Calculated properties

Na2ClF(110) slab (#123), 13.3 Å slab
functional: PBE+D3(BJ)
remark: doubtful: it includes the strain energy of another functional's geometry
surface energy: 0.19 J/m2

SnGeS2Se2 (#12), 2D form, 2 layers thick
functional: rev-vdW-DF2
cleavage energy: 0.29 J/m2

HfMo2TiO8 (#47)
functional: DFT (PBEsol)
remark: doubtful: it includes the strain energy of another functional's geometry
formation energy: -2.67 eV/atom

Zn6S5Se (#156), Cd incorporated on the Zn sublattice (site 5 of 6), 1 of 18 replaced
functional: DFT (PBEsol)
theoretical widest gap near the Fermi level: 1.532 eV
theoretical gap between filled and empty levels: 1.532 eV

2H-CuAlO2(11-20) slab, 7.1 Å slab
functional: SevenNet-l3i5 (machine-learned potential)
surface energy: 1.27 J/m2

Ba2ZrHfO6 (P4/mmm)
functional: revPBE
theoretical widest gap near the Fermi level: 3.280 eV
theoretical gap between filled and empty levels: 3.280 eV

InC(0001) slab (#194), 7.5 Å slab
functional: DFT (PBEsol)
remark: doubtful
density of states within about 0.2 eV of the Fermi level: 0.780 states/eV per atom

rock-salt NaBr (Fm-3m), (001) surface, 11.9 Å film
functional: DFT (PBEsol)
theoretical smallest direct gap: 4.221 eV
experimental value: bulk NaBr (rock-salt, Fm-3m): band gap 7.5 eV (approximate)

tetragonal YOF(100) slab, 9.5 Å slab
functional: revTPSS
theoretical smallest direct gap: 4.346 eV
experimental value: bulk YOF (R-3m): band gap 7.2 eV (powder)

Ge3SiO8 (#65), Bi incorporated on the Ge sublattice (site 2 of 2), 1 of 6 replaced
functional: PBEsol+D3(BJ)
theoretical widest gap near the Fermi level: 0.422 eV
theoretical gap between filled and empty levels: 0.000 eV

HfS2 (#194), 2D form, 2 layers thick
functional: rVV10
cleavage energy: 0.38 J/m2

Nb2Cr2CN(110) slab (#99), 4.3 Å slab
functional: DFT (PBEsol)
surface energy: 2.25 J/m2

SrPdPt (Imma)
functional: r2SCAN meta-GGA
mean distance from Pd to its 6 nearest neighbours: 2.778 Å

zinc-blende GaSb(110) slab (#216), 13.0 Å slab
functional: DFT (PBEsol)
ionization potential: 4.48 eV
experimental value: ionisation energy 4.76 eV (single crystal, (110) face, photoelectric threshold)

Cd3Hg2Te5(100) slab (#119), 9.2 Å slab
functional: DFT (PBEsol)
electron affinity: 4.17 eV

HfSi2C3(110) slab (#36), 14.9 Å slab
functional: PET-OMat-S+D3(BJ) (machine-learned potential)
surface energy: 2.39 J/m2

L12 Fe3Pt(111) slab, 4.2 Å slab
functional: DFT (PBEsol)
mean distance to the nearest neighbour: 2.557 Å
distance between the film's outermost nuclei: 2.114 Å
shortest distance between two atoms: 2.545 Å

TaNbAsP (#44)
functional: DFT (PBEsol)
formation energy: -0.88 eV/atom

TlAlPAs(010) slab (#6), 10.4 Å slab
functional: PET-OMat-S (machine-learned potential)
surface energy: 0.42 J/m2

Pb2STe(010) slab (#12), 11.0 Å slab
functional: DFT (PBE)
theoretical smallest direct gap: 0.325 eV

Fe3NiI4Br4, sheet
functional: DFT-LDA
remark: doubtful
work function: 5.17 eV

K, (0001) slab, thickness t ≈ 8 Å
functional: PBE+D3(BJ)
density of states within about 0.2 eV of the Fermi level: 0.767 states/eV per atom

MgLiBi (F-43m), (110) surface, 9.2 Å film
functional: BLYP
remark: doubtful: it includes the strain energy of another functional's geometry
surface energy: -0.22 J/m2

Ni3Sn-type Ti3In(0001) slab, 9.5 Å slab
functional: revPBE
remark: doubtful: it includes the strain energy of another functional's geometry
surface energy: 1.64 J/m2